Within optPBE-vdW, a thin (0001)-oriented layer of Ni₂AgIn₂ (slab thickness of about 10 Å, indexed in the ordered cell, In atoms nearest the surface replaced with Al) is found to have a work function of 4.59 eV. When undoped SbSI (paraelectric orthorhombic Pnma) is measured, the band gap is 1.89 eV (single crystal, 300 K, optical absorption spectroscopy). P_Sb in paraelectric SbSI (site fraction 1/8) was studied in r²SCAN+D4, where its calculated widest gap near the Fermi level equals 1.895 eV and its calculated gap between filled and empty levels equals 1.895 eV. Zr_Ti in cubic Ti₆Al₂N in Fm3̄m, cubic (site fraction 1/24) was studied in PBEsol, where its density of states within about 0.4 eV of the Fermi level equals 1.033 states/eV per atom. Ac2S2Te in P-3m1 was studied in PBEsol, where its formation energy equals -2.06 eV/atom. the orthorhombic SnGeO₄(001) surface in Pmmm, orthorhombic (thickness t = 9.8 Å) was studied in HSE03, where its ionization energy equals 7.67 eV. In the lab, Bi (phase not stated) shows a band gap of 0.8 eV (monolayer, planar honeycomb bonded to SiC(0001), topologically nontrivial gap). Within PBEsol+D3(BJ), the hexagonal Bi(101̄1) surface in P6₃/mmc, hexagonal (thickness t = 7.7 Å) is found to have a calculated band gap of 0.00 eV. The (10-10) surface of BaRh2Sb in R-3m (5.2 Å film) was studied in HSE06, where its work function equals 2.63 eV. monoclinic Ca₄Ag₄Bi₃Sb in Pm, monoclinic was studied in r²SCAN+D3(BJ)-ATM, where its energy of mixing from CaAgSb and CaAgBi in the Pnma structure equals 1.678 meV/atom.